PET-OMAD-S (machine-learned potential) run on Mo3WTi2C6 in P-3m1 (remark: without LO-TO splitting) finished: highest optical phonon frequency at Γ = 700 cm-1
r2SCAN meta-GGA run on PbRhHf in Pnma, no. 62, in the HfRhGe lattice finished: mean nearest-neighbour distance = 2.602 Å, average distance from the Pb site to its 9 nearest neighbors = 2.721 Å
DFT (PBEsol) run on In3Hg2Li3Se8 in P-4, no. 81 finished: E_form = -0.7 eV atom⁻¹
HSE06 hybrid DFT run on Hg2Mg3S5 in I-4m2, no. 119, in the Mg3Hg2Se5 lattice finished: electron effective mass m* = 0.22 mₑ
PET-OMat-S (machine-learned potential) run on Fe9Al2Zn in P-3m1 finished: V/N = 12 Å^3/atom
BEEF-vdW run on Al2NO in R-3m, no. 166 finished: mean density of states in a window of roughly ±0.2 eV centred on E_F = 0.272 states/eV per atom, mean Fermi speed = 5.969 10⁵ m/s
r2SCAN meta-GGA run on Ni5Ga3 in Cmmm finished: V/N = 11 Å^3/atom; vs experimental value: volume 11.92 Å³/atom (diffraction)
r2SCAN meta-GGA run on Mg4Pd2GaAl in P-6 finished: ΔE relative to the P-6m2 configuration = -1.708 meV atom⁻¹
HSE06 hybrid DFT run on La5Ga2Sn in I4/mcm finished: mean density of states in a window of roughly ±0.4 eV centred on E_F = 0.759 states/eV per atom
DFT-LDA run on SnSTe in I212121, no. 24 (remark: doubtful: it relaxed to a cell whose proportions differ from the given one's by over 8%) finished: V/N = 31 Å^3/atom
r2SCAN meta-GGA run on FeGeAl in I4mm finished: lowest zone-center optical phonon frequency (negative if imaginary) = 199.6 cm-1
PET-OMat-S (machine-learned potential) run on W2Al2O7 in C2/m, no. 12 (remark: doubtful: it relaxed to a cell whose proportions differ from the given one's by over 8%) finished: V/N = 12 Å^3/atom
r2SCAN+D3(BJ) run on LiSbO2 in P4/nmm, no. 129 finished: strong optical absorption onset E_onset at 10 μm⁻¹ = 1.532 eV, R(589 nm) = 21.20 %, 589 nm refractive index = 2.510, extinction coefficient κ (λ = 589 nm) = 0.649, 193 nm refractive index = 1.632, extinction coefficient κ (λ = 193 nm) = 1.127
PET-MAD-S 1.6 (machine-learned potential) run on Ga2TiZn in P4/mmm, no. 123 finished: Voigt–Reuss–Hill shear modulus = 49.33 GPa, Young's modulus (Voigt–Reuss–Hill average) = 124.9 GPa, C11 = 152.4 GPa, C12 = 57.23 GPa, C13 = 59.55 GPa, C33 = 142.2 GPa
r2SCAN meta-GGA run on delafossite silver indium oxide in R-3m, no. 166, sheared by +2.4% between the [11-20] and [0001] axes (remark: doubtful) finished: hole effective mass m_h* harmonically averaged over directions = 1.230 mₑ
DFT (PBEsol) run on AlIrNbLi in P-42m, no. 111, (100) biaxial strain, ε = +0.8% finished: V/N = 15 Å^3/atom
PBEsol+DMFT run on ZnPtRhHf in I-4m2, no. 119 finished: highest long-lived on-site d-electron moment in the paramagnetic (PM) phase = 0.043 μ_B, largest instantaneous d-electron local moment = 1.158 μ_B, quasiparticle mass renormalization = 1.024
HSE06 hybrid DFT run on NiRuTi2P2 in I-42d, no. 122 finished: calculated direct band gap = 1.191 eV
PET-OMat-S (machine-learned potential) run on CuAu7 in Fmmm, no. 69 finished: E_form = 0.0 eV atom⁻¹
DFT (PBEsol) run on Be2AsN3 in Cmc21, no. 36 finished: hole effective mass m_h* harmonically averaged over directions = 0.803 mₑ
MACE-MPA-0 (machine-learned potential) run on InFe7N2 in P4/mmm, no. 123 finished: Voigt–Reuss–Hill shear modulus = 77.38 GPa, Young's modulus (Voigt–Reuss–Hill average) = 201.2 GPa, C11 = 269.4 GPa, C12 = 103.5 GPa, C13 = 125.8 GPa, C33 = 258.8 GPa
HSE06 hybrid DFT run on ZrNb4Co in P4/mmm finished: mean density of states in a window of roughly ±0.2 eV centred on E_F = 0.954 states/eV per atom
DFT (PBEsol) run on CaBi2O6 in P-31m finished: V/N = 15 Å^3/atom
DFT-LDA run on CaYCo2Si in Imm2 finished: V/N = 17 Å^3/atom
DFT (PBEsol) run on Cd5Mg2Te7 in R3m, no. 160, (0001) biaxial strain, ε = +1.5% finished: hole effective mass m_h* harmonically averaged over directions = 0.219 mₑ, energy relative to the unstrained structure = 3.046 meV atom⁻¹, mean in-plane normal stress in the tension-positive convention = 1.018 GPa
PET-OMAD-S (machine-learned potential) run on CdBaGeS4 in P21/m, no. 11 (remark: without LO-TO splitting) finished: highest optical phonon frequency at Γ = 410 cm-1
rVV10 run on C22H14N2 in P21/c, no. 14, under 4 GPa finished: calculated electronic band gap = 1.9 eV
LDA (VWN) run on Y2CoCu in P4/mmm (remark: not the ground state) finished: mean density of states in a window of roughly ±0.2 eV centred on E_F = 0.834 states/eV per atom, mean Fermi speed = 3.859 10⁵ m/s, spin polarization near E_F = -11.92 %, maximum local spin moment = 0.614 μ_B
PBEsol+DMFT run on IrCo5Al2 in Amm2 finished: calculated electronic band gap = 0.0 eV
DFT (PBEsol) run on MgAu2GeS4 in Pmn21, no. 31 (remark: doubtful) finished: hole effective mass m_h* harmonically averaged over directions = 0.699 mₑ
HSE06 hybrid DFT run on V2WTiC4 in C2/m, no. 12 finished: calculated electronic band gap = 0.0 eV
r2SCAN meta-GGA run on FeCN2 in P-6m2 finished: mean density of states in a window of roughly ±0.4 eV centred on E_F = 0.340 states/eV per atom, maximum local spin moment = 3.496 μ_B